Calculated properties

Q: What does r²SCANh give for BeHF (I2_12_12_1, No. 24) (-2% biaxial strain parallel to (100))?
A: The calculated band gap is 7.9 eV.

Q: What does DFT (PBEsol) give for Li2SOH2 (Pmn21)?
A: The K_0 is 33 GPa.

Task: estimate the DFT (r2SCAN) result for ordered Cs0.75Rb1.25Te (Pm, No. 6).
Answer: electron band mass 0.29 m0

Q: What does DFT (PBEsol) give for Al4NP2Sb (P-4m2, No. 115)?
A: The enthalpy of formation is -0.4 eV per atom.

Task: estimate the DFT-LDA result for LiBiS2 (R-3m) (-1.5% biaxial strain in the (0001) plane).
Answer: strain-induced change in total energy 3.544 meV/atom and average in-plane stress (σ_xx + σ_yy)/2 (tensile > 0) -1.790 GPa

Q: What does PET-MAD-S 1.6 (machine-learned potential) give for Sr2SbH (P4/nmm, No. 129)?
A: The K_0 is 36 GPa.

Task: estimate the DFT (PBEsol) result for PtMn (P4/mmm).
Answer: atomic volume 14 Å^3/atom
Experimentally, it has a volume of 13.79 Å³/atom (diffraction).

Q: What does AM05 give for ordered CdTe0.25Se0.75 (Pm-3m, No. 221)?
A: The enthalpy of formation is -0.4 eV per atom.

Q: What does DFT (PBEsol) give for BaCa2O3 (Immm, No. 71)?
A: The atomic volume is 17 Å^3/atom.

Q: What does DFT (r2SCAN) give for ZnTeO4 (P2/c, No. 13)?
A: The atomic volume is 11 Å^3/atom.

Task: estimate the mBEEF result for Hf2MoAu (P4/mmm, No. 123).
Answer: atomic volume 18 Å^3/atom

Task: estimate the DFT (PBEsol) result for Y2FeZnC (P4/mmm).
Answer: C33 359.2 GPa, C44 48.99 GPa, polycrystalline Poisson's ratio ν (Hill average) 0.256, isotropic aggregate V_P 5.870 km/s, transverse acoustic velocity v_T in polycrystalline form 3.361 km/s and θ_D from the mean sound velocity 429.2 K

Task: estimate the DFT (PBEsol) result for zirconium germanate (Cmmm, No. 65) (pressure: 2 GPa) (remark: without LO-TO splitting).
Answer: highest-frequency Γ mode without LO–TO splitting 792 cm^-1
Experiment gives ZrGeO4 (I41/a) at ambient pressure a highest zone-centre phonon of 802 cm⁻¹ (powder, Raman spectroscopy).

Q: What does hybrid DFT (HSE06) give for Ca2AgInSe4 (I-42m, No. 121)?
A: The calculated band gap is 2.3 eV.

Q: What does r²SCAN+D4 give for Ba2ZnH6 (P-3m1, No. 164) ((0001) plane strained biaxially by +2.4%, remaining dimensions unchanged) (remark: without LO-TO splitting)?
A: The highest-frequency Γ mode without LO–TO splitting is 1198 cm^-1.

Task: estimate the optB88-vdW result for post-perovskite magnesium metagermanate (Cmcm, No. 63) ([010] axis strained uniaxially by +2.25%).
Answer: strain-induced change in total energy 4.214 meV/atom and tension-positive uniaxial stress 6.677 GPa

Task: estimate the DFT (PBEsol) result for Ca2Cu3Si (R-3m, No. 166).
Answer: K_0 80 GPa

Task: estimate the HSE12s result for La4SnGe3 (Cm) (-1% biaxial strain in the (010) plane).
Answer: calculated band gap 0.0 eV

Task: estimate the PBEsol+SOC result for Co6ZnGaGe4 (P6/mmm, No. 191).
Answer: DOS within ~0.4 eV of E_F 0.884 states/eV per atom, maximum site-projected spin moment 0.443 Bohr magnetons and magnitude of the largest atomic orbital magnetic moment 0.034 Bohr magnetons

Q: What does r²SCAN+D4 give for Lu2TeSeH2 (P-6m2, No. 187) (1/1 superlattice)?
A: The reciprocal of the direction-averaged inverse hole effective mass is 0.204 m0.

Q: What does rigid-ion Morse (force field) give for ordered Ba0.25Sr0.5Ca0.25O (P4/mmm, No. 123)?
A: The K_0 is 74 GPa.

Q: What does hybrid DFT (HSE06) give for Mg7S3SeTe3 (R3m)?
A: The enthalpy of formation is -1.3 eV per atom.

Task: estimate the DFT (r2SCAN) result for SrNiSi (P4/nmm, No. 129).
Answer: bulk resistivity at room temperature 23 uOhm cm

Task: estimate the HSE06+D3(BJ) result for InSbS3 (C2/m) (+1% biaxial strain in the (100) plane, other dimensions held).
Answer: calculated band gap 1.7 eV

Q: What does r²SCAN+D3(BJ) give for Bi2Te3-type indium(III) telluride ([0001] axis strained uniaxially by +2.4%)?
A: The lowest optical phonon frequency at Γ (imaginary shown as negative) is -50.57 cm^-1.

Task: estimate the r²SCAN+rVV10 result for Pt3TeS4Se (R3, No. 146) (remark: doubtful: it includes the strain energy of another functional's geometry).
Answer: enthalpy of formation -0.5 eV per atom

Q: What does DFT (PBEsol) give for Ga2Al3N3P2 (R3m, No. 160) (pressure: 2.5 GPa)?
A: The lowest optical phonon frequency at Γ (imaginary shown as negative) is 60.65 cm^-1.

Task: estimate the r²SCAN+D3(BJ)-ATM result for Na2TiTeO6 (R3, No. 146).
Answer: static dielectric constant 10

Q: What does r²SCAN+D3(BJ) give for Mg2Hg4Se5S (Cm, No. 8)?
A: The calculated band gap is 0.7 eV.

Q: What does hybrid DFT (HSE06) give for CoAsS4 (C2/m, No. 12) (remark: doubtful: it includes the strain energy of another functional's geometry)?
A: The enthalpy of formation is -0.2 eV per atom.

Q: What does DFT (r2SCAN) give for YLu2ScO6 (P1, No. 1)?
A: The enthalpy of formation is -3.9 eV per atom.

Task: estimate the DFT (r2SCAN) result for Ga2AlBSb4 (P3m1, No. 156) (+1% biaxial strain parallel to (0001)).
Answer: atomic volume 27 Å^3/atom